Formula; Symmetry; Case; Theory; Remark; Result; lab value
Sn₂S₃Se; -; freestanding sheet; r²SCAN+D3(BJ)-ATM; -; conduction band minimum below the vacuum level 5.25 eV; -
GeSiO4; Pmn21; (100) surface, 8.3 Å film; r2SCAN; -; ionization potential 7.24 eV; -
AuAg intermetallic; -; (11-20)-oriented film, about 9 Å thick ({110} on the underlying cubic axes), with Li for the outermost Ag; PBE; -; "average nearest-neighbor distance 2.822 Å; thickness d from the bottommost to the topmost atom 7.328 Å; substituent–host NN distance in the slab 2.851 Å"; -
Hg₅STe₄; Imm2; (100)-oriented surface, 9.1 Å film; PBEsol; -; ionization potential 5.02 eV; -
indium monotelluride; P6₃/mmc; neutral Te monovacancy, 32-atom cell, Te-rich; LDA; doubtful: it includes the strain energy of another functional's geometry; energy of formation 2.38 eV; -
gallium(II) sulfide; P-6m2; -; PBE+D3(BJ); -; CBM effective mass 0.47 m₀; -
CrFe₄ intermetallic; C2/m; (100)-oriented surface, 5.7 Å film; PBE; doubtful: it includes the strain energy of another functional's geometry; specific surface energy 2.90 J m⁻²; -
pyrite-type iridium dioxide; -; -; MACE-MPA-0 (machine-learned potential); -; average volume per atom 10.2 Å³/atom; IrO2 (P42/mnm): volume = 10.68 Å³/atom (diffraction)
Ge4Si3C; Cm; (010) surface, 5.6 Å film; LDA; -; electronic density of states near the Fermi level (within about 0.2 eV) 0.132 states/eV per atom; -
Cs2PdHgI6; I4/mmm; -; r²SCAN+SOC; doubtful: it includes the strain energy of another functional's geometry; formation energy -1.07 eV/atom; -
indium gallium aluminum arsenide (InGa₂Al₂As₅); R3m; -; PBEsol; -; "elastic modulus C33 134.2 GPa; elastic modulus C44 32.71 GPa"; -
MoGeC₂; P3m1; (11-20)-oriented surface, 6.4 Å film; PBE; doubtful: it includes the strain energy of another functional's geometry; specific surface energy 1.77 J m⁻²; -